Within r²SCAN+U, CsTiCl₃ [No. 12] is found to have a volume per atom of 29.1 Å^3/atom.
Within r²SCAN, La₄Ni₃Ir [No. 44] is found to have a volume per atom of 23.2 Å^3/atom.
Within r²SCAN, Ti₃ZnO [No. 63] is found to have a volume per atom of 13.4 Å^3/atom.
Y₄InN₅ [No. 166] was studied in r²SCAN, where its volume per atom equals 14.2 Å^3/atom.
Within r²SCAN, Cu₆Sn₅ [No. 15] is found to have a volume per atom of 17.7 Å^3/atom. In experiments on Cu6Sn5 (C2/c), the volume is 17.78 Å³/atom (diffraction).
Within r²SCAN+U, La10Zn6O21 [P21] is found to have a volume per atom of 14.4 Å^3/atom.
Within HSE, KTaMoO₆ [No. 3] is found to have a volume per atom of 13.4 Å^3/atom.
Ta₃Ga₂C₂ [No. 194] was studied in r²SCAN, where its volume per atom equals 14.2 Å^3/atom.
Within r²SCAN, PdCuAu₃ [No. 12] is found to have a volume per atom of 15.9 Å^3/atom.
Within BEEF-vdW, Sc₃Zr₃Ni₂ [No. 38] is found to have a volume per atom of 20.2 Å^3/atom.
CsBi3O5 [P21/c] was studied in r²SCAN, where its volume per atom equals 20.6 Å^3/atom.
Y₁₆PtSi₁₁ [No. 81] was studied in r²SCAN, where its volume per atom equals 24.2 Å^3/atom.